As measured, CuAl0.5Ga0.5O2 (alloy, R-3m) has a band gap of 2.84 eV (optical absorption). Cu2GaAlO4 (P-3m1, no. 164) was studied in DFT-HSE06, where its calculated band gap equals 2.87 eV.
BaCaTi2O6 (P4/mmm) (-2.4% biaxial strain in the (110) plane) was studied in DFT-PBEsol, where its calculated band gap equals 1.67 eV.
Within DFT-PBE, TaNbW2Mo2 (Amm2, no. 38) (biaxially strained by +1.6% in the (100) plane, cell otherwise fixed) is found to have a calculated band gap of 0.00 eV.
Within TPSS, Hf3ZrN2 (Amm2, no. 38) ([001] axis strained uniaxially by +2.4%) is found to have a calculated band gap of 0.00 eV.
A sheet of Ge2SSe (+2% uniaxial strain along a shortest lattice vector) was studied in DFT-HSE06, where its calculated band gap equals 1.49 eV.
Within LDA (VWN), Pt4BC (I4/mmm, no. 139) is found to have a calculated band gap of 0.00 eV.
Within optB86b-vdW, FeBC (P63mc) (on the lattice of OsBC) is found to have a calculated band gap of 0.00 eV.
Within DFT-PBEsol, NbTaC2 (P4/mmm) is found to have a calculated band gap of 0.00 eV.